Calculated properties

GeSi$_{3}$O$_{8}$ [P2/m], [100] axis strained uniaxially by -1.2% / DFT (PBE) / volume: 8.5 Å³/atom
TaNb3N4 [Pmm2] / DFT (r2SCAN) (remark: doubtful: it includes the strain energy of another functional's geometry) / formation energy: -1.06 eV/atom
InAlO3 [R3c] / SevenNet-0 (machine-learned potential) / lowest optical phonon at the zone centre (negative if imaginary): 138.2 cm⁻¹
YTaO$_{4}$ [P$\bar{4}$m2] / DFT (PBE) (remark: without LO-TO splitting) / highest zone-center phonon: 641 cm-1 [measured: YTaO4 (M fergusonite (monoclinic)): highest zone-centre phonon 825 cm⁻¹ (Raman-active modes only, Raman spectroscopy)]
CsInCl$_{2}$ [Cmcm], strained +3% in shear between [100] and [001] / DFT (PBE) / mean distance to the nearest neighbour: 3.171 Å / shortest distance from Cl to its first shell of neighbours: 3.009 Å / longest distance from Cl to its first shell of neighbours: 3.565 Å
SnGeSe4 [P-3m1], +4.5% shear strain between [0001] and [1-100] / PBE+D3 / computed band gap: 0.00 eV
TaMoN2Br2 [P-6m2] / PBE+D3(BJ) / density of states within about 0.2 eV of the Fermi level: 0.785 states/eV per atom
BaPbRu$_{2}$O$_{6}$ [P4$_{2}$/mcm] / SevenNet-l3i5 (machine-learned potential) / highest zone-centre vibration of the computed cell: 535.3 cm⁻¹ / energy relative to the I-42m order: 4.762 meV/atom
ScPO$_{4}$ [I$\bar{4}$] / DFT (PBE) / volume: 22.0 Å³/atom [measured: ScPO4 (I41/amd): volume 10.43 Å³/atom (diffraction)]
Mg$_{2}$CdZnS$_{4}$ [Cm] / DFT (PBEsol) / bulk modulus: 63 GPa
MgCdB$_{4}$C$_{4}$ [P2/m] / DFT (PBE) / formation energy: 0.04 eV/atom
FeBiI [Pmn2$_{1}$], [001] axis strained uniaxially by -2.25% / DFT (PBE) / magnetic moment: 0.54 μB/atom
PbIrPAs [P3m1], biaxially strained by +1% in the (0001) plane / PET-OMat-S (machine-learned potential) / energy relative to the unstrained cell: 0.701 meV/atom / mean in-plane stress, positive in tension: 0.443 GPa
Sn$_{3}$SiO$_{8}$ [R$\bar{3}$] / SevenNet-0 (machine-learned potential) (remark: without LO-TO splitting) / highest zone-center phonon: 700 cm-1
orthorhombic NbPO$_{5}$, [100] axis strained uniaxially by -2% / DFT (PBEsol) / computed smallest direct gap: 2.382 eV
Si5Ge3 [P-43m], -1.5% uniaxial strain along [110] / DFT (r2SCAN) / lowest optical phonon at the zone centre (negative if imaginary): 106.3 cm⁻¹
WMo$_{3}$Se$_{8}$ [Pmm2], biaxially strained by -1.2% in the (010) plane / rev-vdW-DF2 / energy relative to the unstrained cell: 4.312 meV/atom / mean in-plane stress, positive in tension: -2.690 GPa
In$_{4}$GaAlSb$_{6}$ [P3m1] / DFT (r2SCAN) (remark: without LO-TO splitting) / highest zone-center phonon: 309 cm-1
CrB-type HfAl [Cmcm], under 15 GPa pressure / DFT (PBE) / density of states within about 0.2 eV of the Fermi level: 0.522 states/eV per atom / mean Fermi velocity: 4.956 10⁵ m/s
ZrNbP [Pnma] / DFT (PBEsol) / lattice constant a: 6.829 Å / lattice constant b: 3.540 Å / lattice constant c: 8.241 Å / density: 7.171 g/cm³ / mean distance to the nearest neighbour: 2.583 Å / shortest distance from Nb to its first shell of neighbours: 2.527 Å [measured: a = 6.89, b = 3.573, c = 8.358 Å (Guinier X-ray powder diffraction, on the paper's own axes)]
RbMnFeF6 [C2/c] / PBE+U / formation energy: -2.90 eV/atom
Ba$_{3}$Sn$_{2}$ [P4$_{3}$2$_{1}$2], [001] axis strained uniaxially by -1% / PET-MAD-S 1.6 (machine-learned potential) / volume: 39.5 Å³/atom
marcasite-type FeP2 [Pnnm] / DFT (PBEsol) / lattice constant a: 4.919 Å / lattice constant b: 5.581 Å / lattice constant c: 2.684 Å / density: 5.308 g/cm³ / mean distance to the nearest neighbour: 2.214 Å [measured: a = 4.99 Å (oP6, on the paper's own axes), density 5.11 g/cm³ (loellingite, 298 K)]
CdS [P3$_{2}$21] / PET-MAD-S 1.6+D3(BJ) (machine-learned potential) (remark: doubtful) / volume: 19.8 Å³/atom [measured: CdS (F-43m): volume 24.81 Å³/atom (diffraction)]